crystal	symmetry	system	functional	remark	result	experiment
OsTiMgSi	F$\bar{4}$3m	-	GGA-PBE	-	volume per atom 14 A^3/atom	-
CdCs$_{3}$Br$_{5}$	I4/mcm	-	GGA-PBE	-	volume per atom 44 A^3/atom	volume 40.29 Å³/atom (diffraction)
KYPt2As2	P63/mmc	no spin	r2SCAN meta-GGA	-	B$_{0}$ 66 GPa	-
Rh$_{4}$LaBaSi$_{4}$	Cmmm	-	r2SCAN meta-GGA	-	D$_{calc}$ 7.03 g/cc; energy above the convex hull of competing phases 64 meV/atom; cohesive energy per atom 5.62 eV atom⁻¹; DOS(E$_{F}$) 0.51 per eV per atom	-
TlPd$_{2}$Rb	R$\bar{3}$m	-	r2SCAN meta-GGA	-	net magnetization 0.0 μB per atom	-
Sn$_{3}$CdSr$_{5}$	P6$_{3}$/mcm	-	r2SCAN meta-GGA	-	E$_{f}$ -0.6 eV atom⁻¹	-
Al$_{6}$Ni$_{3}$Si	R$\bar{3}$m	-	GGA-PBE	-	D$_{calc}$ 4.21 g/cc; energy above the convex hull of competing phases 10 meV/atom; cohesive energy per atom 4.40 eV atom⁻¹; DOS(E$_{F}$) 0.23 per eV per atom	-
Hg2IBr3	Pmc21	-	r2SCAN+rVV10	-	net magnetization 0.0 μB per atom	-
CrNiSiO$_{5}$	C2/c	-	r2SCAN+U	-	volume per atom 10 A^3/atom	-
skippenite (Bi2TeSe2)	R-3m	-	r2SCAN+D4	-	E$_{f}$ -0.3 eV atom⁻¹	formation enthalpy -128 kJ/mol
AuK$_{5}$Sb$_{2}$	R$\bar{3}$m	-	r2SCAN meta-GGA	-	volume per atom 37 A^3/atom	-
LiGeCl$_{3}$	P2$_{1}$3	-	HSE06 hybrid DFT	-	calculated direct band gap 4.51 eV	-
ScMgGe	P-62m	-	r2SCAN meta-GGA	-	volume per atom 20 A^3/atom	-
NH$_{4}$ClO$_{2}$	P$\bar{4}$2$_{1}$m	-	r2SCAN+D4	-	D$_{calc}$ 1.96 g/cc; energy above the convex hull of competing phases 452 meV/atom	-
CsLuZn3Te5	R3m	-	r2SCAN meta-GGA	-	net magnetization 0.0 μB per atom	-
TbNiGa2	Cmmm	-	GGA-PBE	4f moments left out	net magnetization 0.0 μB per atom	-
Rb2SnI6	P4/mnc	-	HSE06 hybrid DFT	-	calculated direct band gap 1.36 eV	-
copper iodate (Cu(IO$_{3}$)$_{2}$)	P2$_{1}$	-	r2SCAN+D4	the magnetic order is undecided	largest atomic magnetic moment 0.70 Bohr magnetons; spontaneous magnetization 0.09 T; E(lowest non-FM order) − E(FM) 0.0 meV per magnetic atom	-
AlZr$_{2}$	P$\bar{6}$m2	-	r2SCAN meta-GGA	-	E$_{f}$ 0.0 eV atom⁻¹	-
silver(I) selenide (Ag$_{2}$Se)	F$\bar{4}$3m	-	GGA-PBE	-	E$_{f}$ 0.1 eV atom⁻¹	Ag2Se (P212121): formation enthalpy -43 kJ/mol (298 K, thermochemical tables)
Ga$_{4}$Y$_{3}$Li$_{4}$	Immm	-	GGA-PBE	-	volume per atom 20 A^3/atom	-
α-Fe2O3	R-3c	-	HSE06+D3	-	net magnetization 0.0 μB per atom	saturation moment per atom 0.002 μB (α (hematite), in a saturating field, along perpendicular to [111], weak ferromagnetic moment of canted antiferromagnet)
TaCuS$_{2}$	P6$_{3}$mc	-	GGA-PBE	-	volume per atom 16 A^3/atom	-
CoNpB$_{4}$	P4/mmm	-	r2SCAN meta-GGA	-	D$_{calc}$ 9.46 g/cc; cohesive energy per atom 6.18 eV atom⁻¹; DOS(E$_{F}$) 0.257 per eV per atom	-
Fe$_{2}$CoNiSe$_{8}$	P2$_{1}$/c	double counting: fixed, kelvin: 600	PBEsol+DMFT at 600 K with a fixed double counting, paramagnetic	-	paramagnetic DMFT band gap 0.0 eV; DMFT quasiparticle mass enhancement m*/m$_{b}$ 1.9; Sommerfeld coefficient γ per formula unit from DMFT 50.0 mJ/(mol K²); DMFT long-time local moment along one axis in the paramagnetic state, maximum over sites 0.8 Bohr magnetons; highest DMFT-calculated instantaneous local moment along the quantization axis 1.62 Bohr magnetons	-
PtMnF$_{6}$	R$\bar{3}$	-	GGA-PBE	-	largest atomic magnetic moment 3.83 Bohr magnetons; spontaneous magnetization 0.00 T; E(lowest non-FM order) − E(FM) -47 meV per magnetic atom	-
CoMg$_{4}$O$_{5}$	I4/m	-	r2SCAN+U	-	G 122.2 GPa; E-modulus 296 GPa	-
CrSr$_{2}$O$_{4}$	Fd$\bar{3}$m	-	r2SCAN+U	-	E$_{f}$ -2.5 eV atom⁻¹	-
Fe2NiP	I-4	-	GGA-PBE	-	volume per atom 11 A^3/atom	-
Se8IBr	P1	-	optB86b-vdW	-	volume per atom 27 A^3/atom	-
SrTa2O6	P4/mmm	-	r2SCAN meta-GGA	-	E$_{f}$ -3.2 eV atom⁻¹	-
GaCdRh$_{4}$Ba$_{2}$	P$\bar{3}$m1	-	r2SCAN+rVV10	-	volume per atom 24 A^3/atom	-